Task: estimate the r2SCAN meta-GGA result for ordered Sn0.5Ge0.5 [Pmma, no. 51].
Answer: lattice constant a 4.312 Å, lattice constant b 4.337 Å, lattice constant c 6.172 Å, density 5.505 g/cm³, mean distance to the nearest neighbour 2.599 Å and shortest distance between two atoms other than H 2.544 Å

Q: What does r2SCAN meta-GGA give for Nb2Cr3Si [R-3m, no. 166]?
A: The lattice constant a is 4.804 Å and the lattice constant c is 12.27 Å.

Q: What does DFT (PBEsol) give for manganese-site chromium in A-site-ordered perovskite EuCu3Mn4O12 (1 in every 8 substituted) (remark: not the ground state)?
A: The lattice constant a is 7.190 Å, the mean distance from the doped site to its 6 nearest neighbours is 1.919 Å and the change in volume per atom is 0.156 %.

Q: What does r2SCAN meta-GGA give for nitrogen-site arsenic (site 3 of 4) in ordered Sc0.625Al0.375N [R-3m, no. 166] (12.5% As-doped)?
A: The lattice constant a is 3.107 Å, the lattice constant c is 63.45 Å, the mean distance from the doped site to its 6 nearest neighbours is 2.689 Å and the change in volume per atom is 8.309 %.

Task: estimate the r2SCAN meta-GGA result for Cd2Sn2As3Sb [P1].
Answer: lattice constant a 6.243 Å, lattice constant b 6.278 Å, lattice constant c 7.525 Å, density 5.602 g/cm³, mean distance to the nearest neighbour 2.660 Å and mean distance from Cd to its 4 nearest neighbours 2.704 Å

Task: estimate the r2SCAN meta-GGA result for MgCd2Zn3S6 [Cm, no. 8].
Answer: lattice constant a 14.61 Å, lattice constant b 3.942 Å and lattice constant c 9.482 Å

Task: estimate the r2SCAN meta-GGA result for La2Zn3GaGe4 [P-4m2, no. 115].
Answer: lattice constant a 4.581 Å and lattice constant c 9.650 Å

Task: estimate the r2SCAN meta-GGA result for La3BiO [R-3m, no. 166].
Answer: lattice constant a 7.166 Å and lattice constant c 8.801 Å

Task: estimate the r2SCAN meta-GGA result for indium-site mercury in BaInCrF6 [P3m1, no. 156] (1 in every 6 substituted).
Answer: lattice constant a 5.746 Å, lattice constant c 4.658 Å, mean distance from the doped site to its 12 nearest neighbours 2.889 Å and change in volume per atom -0.390 %

Q: What does HSE06+D3 give for sulfur-site antimony (site 3 of 7) in P2S7 [P-1, no. 2] (1 in every 28 substituted)?
A: The lattice constant a is 6.237 Å, the lattice constant b is 6.545 Å, the lattice constant c is 11.58 Å, the mean distance from the doped site to its 2 nearest neighbours is 2.489 Å and the change in volume per atom is 1.734 %.

Q: What does DFT (PBEsol) give for VPd3 [Pm-3m]?
A: The lattice constant a is 3.837 Å.

Task: estimate the r2SCAN meta-GGA result for selenium-site chlorine (site 4 of 6) in CaAsSe3 [P1, no. 1] (1 in every 18 substituted).
Answer: lattice constant a 5.929 Å, lattice constant b 6.008 Å, lattice constant c 8.199 Å and change in volume per atom -0.166 %

Q: What does r2SCAN meta-GGA give for beryllium-site palladium in B3 beryllium sulfide (1 in every 27 substituted)?
A: The lattice constant a is 4.894 Å, the mean distance from the doped site to its 4 nearest neighbours is 2.333 Å and the change in volume per atom is 1.557 %.

Q: What does r2SCAN meta-GGA give for gallium-site selenium in 3C-gallium phosphide (6.25% Se-doped)?
A: The lattice constant a is 5.484 Å, the mean distance from the doped site to its 4 nearest neighbours is 2.603 Å and the change in volume per atom is 1.831 %.

Task: estimate the r2SCAN meta-GGA result for lead-site copper (site 2 of 3) in Pb6STe5 [P-3m1, no. 164] (1 in every 24 substituted).
Answer: lattice constant a 4.519 Å, lattice constant c 22.48 Å, mean distance from the doped site to its 6 nearest neighbours 3.025 Å and change in volume per atom -0.768 %

Task: estimate the r2SCAN meta-GGA result for cobalt-site gallium in MnCoPt6 [P4/mmm, no. 123] (1 in every 4 substituted) (remark: not the ground state).
Answer: lattice constant a 3.892 Å, lattice constant c 7.809 Å, mean distance from the doped site to its 12 nearest neighbours 2.759 Å and change in volume per atom 0.392 %

Q: What does r2SCAN meta-GGA give for niobium-site sodium in C15 NbCr2 (1 in every 8 substituted)?
A: The lattice constant a is 6.916 Å, the mean distance from the doped site to its 16 nearest neighbours is 2.892 Å and the change in volume per atom is 0.104 %.

Q: What does r2SCAN meta-GGA give for SrY4In5 [P4/mmm, no. 123]?
A: The lattice constant a is 3.820 Å, the lattice constant c is 19.01 Å, the density is 6.088 g/cm³, the mean distance to the nearest neighbour is 3.273 Å and the shortest distance between two atoms is 3.235 Å.

Q: What does r2SCAN meta-GGA give for D03 V3Al?
A: The lattice constant a is 6.029 Å, the density is 5.450 g/cm³, the mean distance to the nearest neighbour is 2.611 Å and the shortest distance between two atoms is 2.611 Å.
In experiments on it, a = 6.144 Å (D03 (pseudo-Heusler), synchrotron x-ray diffraction).

Q: What does DFT (PBEsol) give for iron-site beryllium in ferric oxide (Fe2O3) [R-3c, no. 167] (25% Be-doped)?
A: The lattice constant a is 4.655 Å, the lattice constant c is 13.22 Å, the mean distance from the doped site to its 6 nearest neighbours is 2.042 Å and the change in volume per atom is -2.308 %.

Q: What does DFT (PBEsol) give for iron-site chromium in MgFe2Pd9 [P4/mmm, no. 123] (1 in every 8 substituted)?
A: The lattice constant a is 3.853 Å, the lattice constant c is 11.55 Å, the mean distance from the doped site to its 12 nearest neighbours is 2.713 Å and the change in volume per atom is 0.127 %.

Q: What does r2SCAN meta-GGA give for Ti2WMoC3 [P1, no. 1]?
A: The lattice constant a is 3.041 Å, the lattice constant b is 5.257 Å and the lattice constant c is 5.261 Å.

Task: estimate the r2SCAN meta-GGA result for Ni2GeS4 [Fd-3m, no. 227].
Answer: lattice constant a 9.772 Å, density 4.531 g/cm³, mean distance to the nearest neighbour 2.327 Å and mean distance from Ge to its 4 nearest neighbours 2.328 Å

Task: estimate the r2SCAN meta-GGA result for La substituting for Sr in SrPt4P6 [C2/c] (1 in 4).
Answer: lattice constant a 8.299 Å, lattice constant b 8.027 Å, lattice constant c 11.50 Å, mean distance from the doped site to its 6 nearest neighbours 2.916 Å and change in volume per atom 0.196 %